AuCu3-type In3Yb was studied in PBEsol with the coupling to phonons, where its linear specific heat coefficient equals 4.91 mJ/(mol K²).
Yb3Ag3Ge2As (P-62m) was studied in r²SCAN, where its computed energy band gap equals 0.00 eV.
BaHg2O2 (C2/m) was studied in r2SCAN+rVV10, where its ΔEf equals -1.38 eV atom⁻¹.
rutile (O2Ti) was studied in the Bethe-Salpeter equation (on r2SCAN's bands), where its lowest singlet exciton binding energy from the Bethe–Salpeter equation equals 0.228 eV and its singlet–triplet energy gap ΔEST equals 5.0 meV. Experimentally, it has an exciton binding energy of 4 meV (rutile, 1.6 K, approximate, 1s exciton peak below main edge, wavelength-modulated optical absorption).
Within HSE06, Br3ClNb2O2 (#1) is found to have a computed Eg (direct) of 1.98 eV.
SrBiO2Cl (Cmcm) was studied in r²SCAN, where its optical dielectric constant equals 3.88, its lowest optical phonon frequency ω_opt(Γ) equals 81 cm⁻¹, its highest Γ-point phonon frequency including LO–TO splitting equals 597 cm⁻¹ and its mean wavenumber of the polar vibrational modes equals 112 cm⁻¹.
AlIr2Sc (#225) was studied in r²SCAN, where its density equals 12.72 g/cc, its energy relative to competing phases equals -10 meV atom⁻¹, its cohesive energy equals 6.56 eV atom⁻¹ and its DOS at the Fermi level equals 0.06 per eV per atom.
CsBaP (P4/nmm) was studied in r²SCAN, where its V/N equals 43.1 Å³/atom.
Within HSE06, O2Te (#113) is found to have a computed Eg (direct) of 4.92 eV and a bandgap calculated with spin–orbit coupling (SOC) of 3.81 eV. Measurements on O2Te (P41212) find a band gap of 3.58 eV (powder, 295 K, diffuse reflectance). Measurements on O2Te (alpha-O2Te (paratellurite), P41212) find a smallest direct gap of 3.79 eV (powder, diffuse reflectance spectroscopy).
Within anisotropic Eliashberg theory in r2SCAN, IrRuSc2 (#225) is found to have a Tc within anisotropic Migdal-Eliashberg theory at the r2SCAN level of 0.0 K.
Cu2NiPdSr4 (#25) was studied in r²SCAN, where its magnetization M equals 0.00 μB per atom.
Within r²SCAN, SrTiGeO5 (P21/c) is found to have a static relative permittivity of 25.5.